Q: What does B3LYP give for HoCoO₃ (No. 62)?
A: The average volume per atom is 10.4 Å^3/atom.
Experiment gives it a volume of 10.27 Å³/atom (diffraction).

Task: estimate the r²SCAN+D3 result for C15 Laves phase TaV₂.
Answer: net magnetization 0.00 μB per atom

Q: What does rVV10 give for YbAgGe (P-62m)?
A: The bulk modulus B0 is 67 GPa.

Q: What does r²SCAN+D4 give for RbSn₂Br₅ (No. 140)?
A: The a-axis length is 8.500 angstrom and the cell length c is 14.853 angstrom.
When RbSn2Br5 (I4/mcm) is measured, a = 8.433, c = 14.735 Å (tetragonal, (NH4)Pb2Br5 type, 295 K, neutron powder diffraction).

Q: What does DFT-LDA give for Ba₂ZnV₂O₈ (No. 14)?
A: The a-axis length is 7.720 angstrom, the unit-cell edge length b is 15.820 angstrom, the cell length c is 6.070 angstrom and the β is 90.42 °.

Q: What does r²SCAN+D4 give for KNb₃O₈ (No. 63) (remark: the highest polar mode's)?
A: The TO phonon frequency at Γ is 997 cm⁻¹.

Task: estimate the PBE0 result for chalcopyrite ZnSiAs₂.
Answer: a-axis length 5.627 angstrom and cell length c 10.919 angstrom
Experiment gives it a = 5.606 Å.

Q: What does revPBE+D3 give for CdTe?
A: The isotropic shear modulus is 11.4 GPa, the polycrystalline Young's modulus E is 31.2 GPa, the isotropic transverse contraction ratio is 0.373, the stiffness matrix element C11 is 49.3 GPa, the stiffness matrix element C12 is 36.5 GPa and the stiffness matrix element C13 is 36.5 GPa.
Measurements on it find a shear modulus of 14 GPa (polycrystal, 298 K), a Young's modulus of 37 GPa (zincblende), a Poisson's ratio of 0.41 (zincblende), a C11 of 53.5 GPa (cubic) and a C12 of 37.4 GPa (single crystal, 300 K).

Q: What does BLYP give for rhombohedral CrBr₃ (remark: it relaxed far from the starting structure; without LO-TO splitting)?
A: The highest Γ-point phonon frequency is 276 cm⁻¹.
Experimentally, it has a highest zone-centre phonon of 278 cm⁻¹ (rhombohedral BiI3 type, single crystal, Raman spectroscopy).

Task: estimate the DFT-LDA result for tetragonal CsO₂.
Answer: spin moment of oxygen 0.31 Bohr magnetons

Q: What does r²SCAN0 give for smithsonite (ZnCO₃)?
A: The isotropic shear modulus is 62.6 GPa, the polycrystalline Young's modulus E is 164 GPa, the isotropic transverse contraction ratio is 0.308, the stiffness matrix element C11 is 284 GPa, the stiffness matrix element C12 is 123 GPa and the stiffness matrix element C13 is 86.9 GPa.

Task: estimate the r²SCAN0 result for CrB-type ScSi (Cmcm).
Answer: heat of formation -0.87 eV/atom

Task: estimate the optB88-vdW result for Ca₂MgSi₂O₇ (No. 113).
Answer: isotropic shear modulus 39.5 GPa, polycrystalline Young's modulus E 104 GPa, isotropic transverse contraction ratio 0.315, stiffness matrix element C11 153 GPa, stiffness matrix element C12 84.9 GPa and stiffness matrix element C13 52.6 GPa
In the lab, Ca2MgSi2O7 (P-421m) shows a C11 of 175 GPa (295 K, piezoelectric resonance) and a C13 of 66 GPa (295 K, piezoelectric resonance).

Q: What does G₀W₀@r²SCAN give for Cs₂ZnGe₃Se₈ (No. 19) (geometry: r2SCAN-rVV10)?
A: The calculated VBM–CBM gap is 2.84 eV.
In the lab, it shows a band gap of 2.31 eV (orthorhombic).

Task: estimate the HSE06 hybrid DFT result for Cd12Ge17B8O58 (P-4).
Answer: heat of formation -1.77 eV/atom

Q: What does RPBE give for orthorhombic SmAlO₃?
A: The isotropic shear modulus is 104 GPa, the polycrystalline Young's modulus E is 258 GPa, the isotropic transverse contraction ratio is 0.244, the stiffness matrix element C11 is 253 GPa, the stiffness matrix element C12 is 104 GPa and the stiffness matrix element C13 is 95.8 GPa.
Experimentally, SmAlO3 (Pnma) has a shear modulus of 123 GPa (perovskite, isotropic aggregate value).

Q: What does RPBE give for B1 PbSe (remark: negative for an imaginary frequency, though too near zero to be told from a real one; without LO-TO splitting)?
A: The highest Γ-point phonon frequency is -18 cm⁻¹.
In experiments on it, the zone-centre TO phonon is 5.5 meV (rock-salt).

Task: estimate the B3LYP result for rock-salt YbS (Fm-3m).
Answer: a-axis length 5.784 angstrom
Experimentally, it has a = 5.68 Å.

Task: estimate the GGA-PBEsol result for CrB (No. 63).
Answer: heat of formation -0.58 eV/atom
In the lab, CrB (Cmcm) shows a formation enthalpy of -75.4 kJ/mol (orthorhombic).

Q: What does GGA-PBE give for CsBi₃Se₅ (No. 62)?
A: The heat of formation is -0.60 eV/atom.

Q: What does r²SCAN+D3 give for mullite-type PbAlO(BO₃)?
A: The average volume per atom is 11.4 Å^3/atom.
In experiments on it, the volume is 11.33 Å³/atom (diffraction).

Task: estimate the vdW-DF-cx result for Bi2MnTe4 (R-3m).
Answer: isotropic shear modulus 20.7 GPa, polycrystalline Young's modulus E 52.3 GPa, isotropic transverse contraction ratio 0.264, stiffness matrix element C11 69.9 GPa, stiffness matrix element C12 23.0 GPa and stiffness matrix element C13 26.2 GPa

Task: estimate the BEEF-vdW result for rock salt AgBr (No. 225).
Answer: longitudinal elastic wave velocity 2.73 km/s, transverse sound velocity 1.19 km/s and ΘD 134 K
Experimentally, it has a longitudinal speed of sound of 3.06 km/s (low temperature, LA phonon velocity near zone centre) and a Debye temperature of 144 K (298 K, calorimetric, room temperature fit).

Task: estimate the vdW-DF3-opt2 result for wurtzite CdSe (P63mc).
Answer: average volume per atom 28.8 Å^3/atom
When it is measured, the volume is 28.05 Å³/atom (diffraction).